Calculated properties

r²SCAN+rVV10 run on ordered W0.5Mo0.5S2 (space group P-6m2, No. 187) finished: calculated band gap = 0.9 eV [expt.: W0.5Mo0.5S2 (alloy, P63/mmc): band gap = 1.4 eV (photoluminescence at ambient conditions)]